## Al2PAs in R3m, -1.5% biaxial strain in the (0001) plane
PBEsol results
mean atomic volume: 21.2 A^3/atom

## Ba2NbSnO6 in I4/m, no. 87
WC results
D(E) averaged from about 0.2 eV below to about 0.2 eV above E_F: 0.186 states/eV per atom

## Sc2InGaO6 in P-3m1, no. 164, +3% uniaxial strain along [11-20], other dimensions held
PBEsol results
electron band mass: 0.26 m_0

## Tl4Ga4SSe7 in Pm
LDA results
remark: doubtful: it includes the strain energy of another functional's geometry
E_f: -0.34 eV per atom

## yttrium monoaluminate (YAlO3) in Imma, no. 74, -2% biaxial strain in the (001) plane
PBE results
computed direct gap E_g,dir: 4.286 eV

## InAl3O6 in R3
revPBE results
remark: doubtful: it includes the strain energy of another functional's geometry
E_f: -2.42 eV per atom

## SnSi3Ge4 in P3m1, no. 156
GFN1-xTB (tight binding) results
mean atomic volume: 24.1 A^3/atom

## zinc blende aluminum monophosphide, +2% biaxial strain in the (111) plane
PBE results
average ε_∞: 8.206
mean long-wavelength refractive index: 2.865
refractive index difference n_e − n_o: -0.035
expt.: unstrained AlP (F-43m): electronic permittivity 7.54; unstrained AlP (zincblende, F-43m): refractive index 2.85 (approximate, visible range)

## Ta2RuN3 in P-6, no. 174
LDA results
E_f: -0.74 eV per atom

## CdZnCl2Br2 in Cm, no. 8, +3% biaxial strain in the (100) plane, other dimensions held
PBE+D3(BJ) results
electron band mass: 0.33 m_0

## rutile ZnF2 in P42/mnm, +3% uniaxial strain along [001], other dimensions held
GW (G₀W₀@PBE) results
computed band gap: 6.65 eV
expt.: unstrained ZnF2 (P42/mnm): band gap 7.0 eV

## vanadium(IV) sulfide (VS2), nanosheet, +1% biaxial strain in its plane
PBE results
⟨d_NN⟩: 2.380 Å
thickness t measured between outermost atomic centres: 2.976 Å
shortest V–neighbor distance in the first coordination shell: 2.380 Å
longest V bond length in the first coordination shell: 2.380 Å

## WRu in R-3m, no. 166
PBEsol results
computed band gap: 0.00 eV
expt.: WRu (phase not stated): band gap 0 eV (a metal, no gap)

## C49 TiSi2 in Cmcm, +1.5% uniaxial strain along [010], other dimensions held
PBEsol results
computed band gap: 0.00 eV
expt.: unstrained TiSi2 (C49, Cmcm): band gap 0 eV (metallic, no gap)

## In2GaSb3 in I-4m2, no. 119
PBEsol+D3 results
remark: without LO-TO splitting
top zone-centre optical mode: 208 1/cm

## AgBiO2 in R-3m, no. 166, +1.5% biaxial strain in the (0001) plane
PBE results
lowest optical phonon frequency at Γ (imaginary shown as negative): 18.98 1/cm
average ε_∞: 6.389
mean long-wavelength refractive index: 2.528
refractive index difference n_e − n_o: -0.305

## NaCl-type gallium mononitride
PET-OMAD-S (machine-learned potential) results
mean atomic volume: 9.4 A^3/atom
expt.: GaN (P63mc): volume 11.52 Å³/atom (diffraction)

## PdPt2Te3 in Cmc21
PBE results
longest Pd bond length in the first coordination shell: 2.901 Å

## NbW2ReS8 in Pmm2, no. 25
GFN1-xTB (tight binding) results
remark: doubtful: it relaxed to a cell whose proportions differ from the given one's by over 8%; without LO-TO splitting
top zone-centre optical mode: 447 1/cm

## NbWN2Cl2 in Cm, no. 8, -2.4% biaxial strain in the (100) plane
vdW-DF-C09 results
mean atomic volume: 14.1 A^3/atom

## Na11Li3Ni2O9 in P1, no. 1
PBE+U results
unit cell dimension a: 6.470 Å
b-axis lattice constant: 6.487 Å
c lattice constant: 9.142 Å

## KSnAs in P63mc
HSE06@PBE results
computed band gap: 0.68 eV
expt.: optical gap 0.65 eV (from a Tauc plot for an indirect gap, at an unstated temperature, by diffuse reflectance)

## wurtzite MgO in P63mc
SevenNet-0 (machine-learned potential) results
Hill-averaged shear modulus G_H: 43.49 GPa
VRH-averaged elastic modulus E: 115.1 GPa
single-crystal elastic constant C11: 179.0 GPa
single-crystal elastic constant C12: 90.52 GPa
single-crystal elastic constant C13: 81.96 GPa
single-crystal elastic constant C33: 129.2 GPa
expt.: MgO (Fm-3m): Young's modulus 332 GPa (Kodak Irtran 5); MgO (periclase, Fm-3m): shear modulus 130.8 GPa (single crystal, 298 K, Hill average from single-crystal moduli)

## AlBN2 in P3m1, no. 156, +1.5% shear strain between [1-100] and [11-20]
GLLB-SC results
computed direct gap E_g,dir: 6.933 eV